Simulation summary

We ran rev-vdW-DF2 on a freestanding sheet of ordered Sn0.5Ge0.5Se in Pmc21, orthorhombic (1 layer) (remark: doubtful) and found that its E_vac − E_CBM is 3.87 eV. When the (110) zinc-blende InP surface (10.4 Å film) is calculated with PBE+D3(BJ), the E_vac − E_CBM is 3.87 eV. In the lab, it shows an electron affinity of 4.4 eV ((110) face, derived from the photoelectric threshold). When a freestanding sheet of SnO in Pmn21, orthorhombic (4 layers) is calculated with rev-vdW-DF2, the E_vac − E_CBM is 3.46 eV. Experiment gives SnO (P4/nmm) an electron affinity of 3.8 eV (printed film about 4 nm thick, UPS). When the (010) AlH3 surface in Pnnm, orthorhombic (3.7 Å film) is calculated with HSE06+D3(BJ), the E_vac − E_CBM is 2.54 eV. When a film, in (11-20) orientation, of GaAlPSb (about 8 Å thick (on the ordered crystal's own axes)) is calculated with r2SCAN, the E_vac − E_CBM is 3.83 eV. When the (11-20) LiCuS surface in P63/mmc, hexagonal (7.8 Å film) is calculated with revPBE+D3(BJ), the E_vac − E_CBM is 2.95 eV. When the (11-20) ordered InP0.4As0.6 surface in R3m, rhombohedral (4.3 Å film) is calculated with PBE, the E_vac − E_CBM is 3.57 eV. We ran PBE0+D3(BJ)-ATM on the (11-20) surface of Zn2SeS in P3m1 (3.9 Å film) and found that its E_vac − E_CBM is 2.46 eV. We ran PBEsol on Te substituting for Se in a sheet of GaSe (1 in 18) (remark: doubtful) and found that its E_vac − E_CBM is 3.83 eV. When the (010) ordered Sn0.5Ge0.5O2 surface in Cmmm, orthorhombic (6.6 Å film) is calculated with PW91, the E_vac − E_CBM is 6.42 eV. When the (110) surface plane of periclase (MgO) (9.0 Å film) is calculated with MS2, the E_vac − E_CBM is 2.54 eV. Experimentally, MgO (Fm-3m) has an electron affinity of 1 eV. When a freestanding sheet of ordered Hf0.5Ti0.5S2 in P2/m, monoclinic (1 layer) is calculated with PBE+D3(BJ), the E_vac − E_CBM is 5.63 eV. We ran rSCAN on the (111) cubic Mg2Ge surface (14.8 Å film) and found that its E_vac − E_CBM is 2.73 eV. We ran PBEsol on the (010) InGaAl2N4 surface in Cm, monoclinic (6.4 Å film) and found that its E_vac − E_CBM is 4.07 eV. When a sheet of In2SeS in P-3m1 (4 layers) is calculated with HSE06@PBE, the E_vac − E_CBM is 4.49 eV. We ran HSE06@PBE on the (110) surface of zinc-blende GaAs in F-43m (4.1 Å film) and found that its E_vac − E_CBM is 3.39 eV. In experiments on it, the electron affinity is 4.07 eV (single crystal, (110) face, photoelectric threshold minus gap). When a freestanding sheet of tetragonal PbO (2 layers) is calculated with rev-vdW-DF2, the E_vac − E_CBM is 2.48 eV. We ran PBEsol on the (100) α-NaN3 surface (14.8 Å film) and found that its E_vac − E_CBM is 1.47 eV. When a freestanding sheet of ordered AlSe0.5S0.5 in P-3m1, trigonal (3 layers) is calculated with PBE+D3(BJ) (remark: doubtful), the E_vac − E_CBM is 4.14 eV. We ran HSE06@PBE on a sheet of ZnPS3 in C2/m (2 layers) and found that its E_vac − E_CBM is 3.45 eV. We ran r2SCAN on a neutral hafnium vacancy defect in a sheet of Hf2ZrS4Te2 (36-atom cell) and found that its E_vac − E_CBM is 5.91 eV. When the (010) surface of Ta2O5 in Cmmm (6.6 Å film) is calculated with RPBE, the E_vac − E_CBM is 3.51 eV. When Ta2O5 (phase not stated) is measured, the electron affinity is 3.3 eV. We ran LDA on a freestanding sheet of tetragonal LaOBiS2 (1 layer) and found that its E_vac − E_CBM is 4.63 eV. When the (11-20) surface of MgZn3S2Se2 in P3m1 (6.0 Å film) is calculated with r2SCAN, the E_vac − E_CBM is 3.33 eV.